formula	space group	system	method	result	lab value
Ti2Li	I4/mmm	-	GGA-PBEsol	ab-plane electron-phonon resistivity at 300 K 27.51 μΩ cm; c-axis resistivity due to electron-phonon scattering at 300 K 26.86 μΩ cm; electron-phonon coupling strength λ 0.313; mean free path l_e of conduction electrons at 300 K 6.513 nm	-
Ru3Rh	P-6m2	-	MACE-MPA-0 (machine-learned potential)	lowest optical phonon frequency at Γ (imaginary shown as negative) 126.8 cm⁻¹	-
SnPb2S2Se	I4/mmm	-	GGA-PBEsol	Voigt–Reuss–Hill shear modulus 30.57 GPa; VRH Young's modulus 78.02 GPa; c11 97.39 GPa; c12 62.45 GPa; c13 13.90 GPa; c33 147.2 GPa	-
TaMoN2	P63/mmc	-	r2SCAN+SOC	mean density of states in a window of roughly ±0.2 eV centred on E_F 0.249 states/eV per atom	-
antifluorite dimagnesium plumbide	-	-	PET-OMAD-S (machine-learned potential)	average volume per atom 26.5 Å3/atom	volume = 26.62 Å³/atom (diffraction)
β-lithium aluminide	-	-	r²SCAN	average volume per atom 16.0 Å3/atom	-
ordered Ta0.5Nb0.5N	P-6m2	-	GGA-PBEsol	mean density of states in a window of roughly ±0.2 eV centred on E_F 0.077 states/eV per atom; Voigt–Reuss–Hill shear modulus 243.1 GPa; VRH Young's modulus 592.2 GPa; c11 639.4 GPa; c12 217.8 GPa; c13 153.3 GPa	-
CsCl-type YIr	-	-	GGA-PBEsol	average volume per atom 19.4 Å3/atom	volume = 19.65 Å³/atom (diffraction)
Ag	Fm-3m	-	r2SCAN+D4	mean density of states in a window of roughly ±0.4 eV centred on E_F 0.292 states/eV per atom	-
OsSi	Pm-3m	-	optB88-vdW	mean density of states in a window of roughly ±0.2 eV centred on E_F 0.157 states/eV per atom; average v_F 9.043 10⁵ m/s	-
In2GaAlSb4	P-42m	-	r2SCAN+rVV10	formation energy per atom -0.19 eV per atom	-
zinc-blende gallium(III) arsenide	-	at p = 2 GPa	GW (G0W0@PBEsol)	theoretical band gap 1.55 eV	GaAs (cubic, F-43m) at ambient pressure: band gap = 1.42 eV (direct)
Zr2As2S	P-3m1	-	r2SCAN+rVV10	theoretical band gap 0.52 eV	-
cassiterite (stannic oxide)	-	-	AM05+SOC	theoretical band gap 0.93 eV	band gap = 3.6 eV (tetragonal)
ordered Mg0.5Hg0.5S	P-4m2	-3% [001] uniaxial strain, lateral dimensions fixed	MS2	m_e* 0.19 m_e	-
dicopper oxide	Pn-3m	-	GW (G0W0@PBE)	theoretical direct gap E_g,dir 1.133 eV	band gap = 2.15 eV (cuprite, time-resolved two-photon photoemission)
kotulskite (PdTe)	P63/mmc	at 1 GPa	GGA-PBEsol	electrical resistivity at 300 K 21.2 μΩ cm	PdTe (NiAs-type hexagonal, P63/mmc) at ambient pressure: resistivity = 61.7 μΩ cm (single crystal, 300 K, four-probe resistivity)
B2AsSb	P-4m2	-	PET-OMat-S (machine-learned potential)	formation energy per atom 0.25 eV per atom	-
half-Heusler LiMgAs	-	-	PBEsol+D3	formation energy per atom -0.80 eV per atom	-
Li	Im-3m	+0.8% biaxial strain in the (001) plane	WC	mean density of states in a window of roughly ±0.2 eV centred on E_F 0.477 states/eV per atom; average v_F 8.407 10⁵ m/s; polarization-averaged intraband plasma energy 6.743 eV; Drude ħω_p (ab-plane component) 6.732 eV; Drude ħω_p (c-axis component) 6.766 eV; ρ × λ (directional average) 9.385 10⁻¹⁶ Ω m²	unstrained Li (Im-3m): plasma energy = 6.4 eV (by fitting optical data)
LaCu2Si2	I4/mmm	-	GGA-PBEsol	average volume per atom 16.6 Å3/atom	-
tetragonal strontium tungsten oxide	-	-	PET-OMAD-S (machine-learned potential)	c44 30.10 GPa; largest normal-mode wavenumber at the simulation cell's Brillouin-zone center 905.8 cm⁻¹; Poisson's ratio (Voigt–Reuss–Hill average) 0.310; polycrystalline longitudinal sound velocity 4.138 km/s; shear sound speed (polycrystalline) 2.171 km/s; Debye temperature (elastic) 297.1 K	-
YScIn2N4	P4mm	-	r²SCAN	formation energy per atom -1.00 eV per atom	-
CdMg2N2	P-3m1	-	r²SCAN	m_e* 0.13 m_e	-